DFT results

ordered In0.75Ga0.25Se in Cm by HSE06@PBE => computed Eg 0.9 eV
EuCu in Pm-3m by PET-OMat-S (machine-learned potential) => volume per atom 24 Å3/atom
ordered CsTlBr0.5Cl2.5 in I4mm, [100] axis strained uniaxially by -1.2% by DFT (PBEsol) => strain-induced change in total energy 0.236 meV/atom, σ (uniaxial, tension positive) -0.164 GPa
ZrFe6Si6 in Cmmm, [1-100] axis strained uniaxially by +2.25% by DFT (PBE) (remark: doubtful) => DOS near EF (about ±0.4 eV) 0.828 states/eV per atom, largest atomic spin magnetic moment 1.417 μB, strain-induced change in total energy 5.290 meV/atom, σ (uniaxial, tension positive) 5.841 GPa
Zn2HfSiO6 in R3 by PBEsol+U => computed lowest direct band-gap energy E_dir 4.462 eV
Li4SrP2 in R-3m by MACE-MPA-0 (machine-learned potential) => formation energy -0.8 eV/atom
PdNiSi2 in P21/m, -1.5% isotropic strain within the (001) plane by DFT (PBEsol) => volume per atom 13 Å3/atom
LaAgO2 in R-3m, -2% uniaxial strain along [0001] by DFT (PBEsol) => computed lowest direct band-gap energy E_dir 2.823 eV
ZnBeSeTe in P3m1 by DFT (PBE) => volume per atom 23 Å3/atom
ordered Mg0.5Zn0.5O in P3m1 by DFT (PBE) => ρ_calc 4.112 g/cm3, mean nearest-neighbour (NN) spacing 1.996 angstrom, cell length a 3.280 angstrom, unit-cell edge length c 10.55 angstrom, average of the 4 shortest interatomic distances from the O site 1.999 angstrom
Pb2SnTiO6 in P4mm by DFT-LDA (remark: doubtful: it includes the strain energy of another functional's geometry) => formation energy -2.1 eV/atom
w-BN in P63mc by DFT (PBEsol) => G_VRH 389.6 GPa, VRH Young's modulus 875.0 GPa, stiffness matrix element C11 951.1 GPa, stiffness matrix element C12 139.9 GPa, stiffness matrix element C13 62.22 GPa; vs experimental value: BN (cubic, F-43m): shear modulus = 405 GPa (polycrystal, 298 K); BN (hexagonal, P63/mmc): Young's modulus = 33.9 GPa (ceramic, 297 K, hot-pressed, 97% BN, perpendicular to molding pressure)
W3MoS6Se2 in Imm2 by PET-MAD-S 1.6+D3(BJ) (machine-learned potential) (remark: without LO-TO splitting) => top zone-centre optical mode 429 cm⁻¹
GaGeSbTe4 in I-4m2, on the lattice of ScGeSbTe4 by DFT-LDA => DOS near EF (about ±0.2 eV) 0.515 states/eV per atom
GeSiO4 in Cmmm, at 3 GPa by PET-OMAD-S (machine-learned potential) => volume per atom 9 Å3/atom
CdSeMoO6, 2D form, in-plane strain: +1%, biaxial by DFT-LDA => strain-induced change in total energy 1.345 meV/atom, average in-plane stress (tensile positive) 1.399 N/m
Mn2Fe3Pt3 in Pmm2 by DFT (PBEsol) (remark: doubtful) => magnetic moment per atom 0.7 μB/atom
CoNiGeSi in P21, +1.2% uniaxial strain along [100] by DFT (PBE) => volume per atom 12 Å3/atom
elpasolite K2LiScF6 in Fm-3m, at 6 GPa by r2SCAN meta-GGA => electron effective mass 5.93 m_0
SnGeSiTe6 in Cc by r2SCAN meta-GGA => ρ_calc 5.277 g/cm3, mean nearest-neighbour (NN) spacing 2.622 angstrom, cell length a 13.67 angstrom, lattice parameter b 12.83 angstrom, unit-cell edge length c 7.276 angstrom, conventional unit cell angle β 103.7 °
Cu2CdSnO4 in P-3m1 by DFT (PBEsol) => volume per atom 14 Å3/atom
NaAlSi in P4/nmm by DFT (PBE) (remark: doubtful) => DOS near EF (about ±0.2 eV) 0.133 states/eV per atom
rhombohedral bismuth by r2SCAN meta-GGA => volume per atom 37 Å3/atom; vs experimental value: volume = 35.38 Å³/atom (diffraction)
Li3In in Fm-3m, [110] axis strained uniaxially by -3% by DFT (PBE) => volume per atom 18 Å3/atom